Calculated properties

Task: estimate the r2SCAN+rVV10 result for rhombohedral NaRb2TlBr6 (space group R-3).
Answer: theoretical band gap 1.67 eV

Task: estimate the AM05 result for TiAg2 (space group P4/nmm).
Answer: density of states within about 0.2 eV of the Fermi level 0.551 states/eV per atom

Q: What does SevenNet-l3i5 (machine-learned potential) give for monoclinic SrSnP2O8 (space group C2/m)?
A: The volume is 13.9 Å³ per atom.
As measured, SrSnP2O8 (C2/c) has a volume of 13.23 Å³/atom (293 K, diffraction).

Q: What does r2SCAN+rVV10 give for r-boron nitride (+1% uniaxial strain along [11-20]) (remark: doubtful: two programs disagree under rev-vdW-DF2)?
A: The lattice thermal conductivity along the c axis at 300 K is 11.95 W/(m K).
Measurements on unstrained BN (hexagonal (α-BN), P63/mmc) find a thermal conductivity of 2.9 W/(m K) (along c).